At the PBEsol level, Al2InN3 (Cm) (+3% (010) biaxial strain, out-of-plane dimension fixed) (remark: doubtful) shows an energy relative to the unstrained cell of 26.62 meV/atom.
At the PBEsol level, NbSiC2 (P3m1) shows a formation energy of 0.13 eV per atom.
At the PET-OMAD-S (machine-learned potential) level, Ti3W3ZrHfSi8 (Pmm2) shows a volume of 15.3 Å³ per atom.
According to r2SCAN, ZnMg2O3 (P-3m1) (under uniaxial strain of -0.8% in the [0001] direction) has a lowest optical phonon at the zone centre (negative if imaginary) of 145.9 cm⁻¹, a mean electronic relative permittivity of 3.451, a long-wavelength refractive index (mean over directions) of 1.858 and a birefringence (extraordinary less ordinary index) of -0.023.
According to MEAM (force field), Cu (Fm-3m) has a longitudinal speed of sound in a polycrystal of 4.855 km/s, a transverse speed of sound in a polycrystal of 2.399 km/s and an elastic Debye temperature of 352.2 K. Experimentally, Cu (Fm-3m) has a longitudinal speed of sound of 5010 m/s (298 K, rolled), a transverse speed of sound of 2270 m/s, or 2.27 km/s (298 K, rolled) and a Debye temperature of 345 K (calorimetric).
According to PBE, rutile SnO2 (P42/mnm) has a computed band gap of 0.68 eV. Experiment gives SnO2 (P42/mnm) a band gap of 3.6 eV (tetragonal).
At the r2SCAN level, zinc-blende NbN shows a density of states within about 0.2 eV of the Fermi level of 0.655 states/eV per atom and a mean Fermi velocity of 3.849 10⁵ m/s.
According to SCAN, simple cubic Bi (Pm-3m) has a volume of 33.7 Å³ per atom. In experiments on Bi (R-3m), the volume is 35.38 Å³/atom (diffraction).